Simulation summary

| crystal | symmetry | case | functional | remark | result | experiment |
|---|---|---|---|---|---|---|
| MoNi | P4/mmm, No. 123 | - | LDA | without LO-TO splitting | highest-frequency Γ mode without LO–TO splitting 248 cm^-1 | - |
| Pt3Al | I4/mcm, No. 140 | - | LAK | - | electronic density of states near the Fermi level (within about 0.4 eV) 0.522 states/eV per atom | - |
| AgSrAs | P4/nmm, No. 129 | - | PBE0 | - | calculated band gap 0.9 eV | - |
| double perovskite Cs2NaInCl6 | - | constrained to the Cs2AgInCl6 lattice | HSE06 | - | calculated band gap 4.5 eV | unstrained Cs2NaInCl6 (Fm-3m): optical gap = 4.9 eV (powder, UV-vis absorption) |
| Ca3Au2 | P-3m1, No. 164 | - | PBEsol | - | room-temperature resistivity 33 μΩ-cm | - |
| K2MgC2O6 | R-3m, No. 166 | - | PBEsol0 | - | V/N 12 A^3/atom | - |
| Cu2HgPbS4 | I-42m, No. 121 | (001) in-plane biaxial strain of +2% | HSE06 | - | min. optical phonon freq. at Γ (imag. as negative) 46.67 cm^-1 | - |
| TiW2Pt2Al3 | P4mm, No. 99 | - | r2SCAN | - | electronic density of states near the Fermi level (within about 0.2 eV) 0.427 states/eV per atom | - |
| ZrAuCu4 | F-43m, No. 216 | - | PBEsol | without LO-TO splitting | highest-frequency Γ mode without LO–TO splitting 337 cm^-1 | - |
| Mg2Hf4CN | P-3m1 | - | PBEsol | - | electronic density of states near the Fermi level (within about 0.2 eV) 0.592 states/eV per atom; G_H 65.40 GPa; E_Hill 163.8 GPa; single-crystal elastic constant C11 242.3 GPa; single-crystal elastic constant C12 61.03 GPa; single-crystal elastic constant C13 50.14 GPa | - |
| HgCP2 | P2_1/c, No. 14 | - | r²SCAN+SOC | doubtful: it includes the strain energy of another functional's geometry | enthalpy of formation 0.6 eV per atom | - |
| Sr2RuGa | R3m | at 1.5 GPa | r2SCAN | - | min. optical phonon freq. at Γ (imag. as negative) 74.81 cm^-1 | - |
| Ti2WRh | P4/mmm, No. 123 | - | PBEsol | - | enthalpy of formation -0.5 eV per atom | - |
| 6H-ZnS | P63mc | - | PBEsol | - | V/N 19 A^3/atom | ZnS (10-layer polytype, P63mc): volume = 19.76 Å³/atom (diffraction) |
| HfNb3 | P4/mmm, No. 123 | - | PET-OMAD-S (machine-learned potential) | - | single-crystal elastic constant C44 14.67 GPa; Poisson's ratio (Hill) 0.436; v_L (polycrystal) 3.829 km/s; v_t (polycrystal) 1.293 km/s; Debye temperature from elastic constants 166.1 K | - |
| antifluorite Ca2Ge | - | (001) in-plane biaxial strain of -0.75% | PET-OMat-S (machine-learned potential) | - | V/N 31 A^3/atom | unstrained Ca2Ge (P63mc): volume = 31.39 Å³/atom (diffraction) |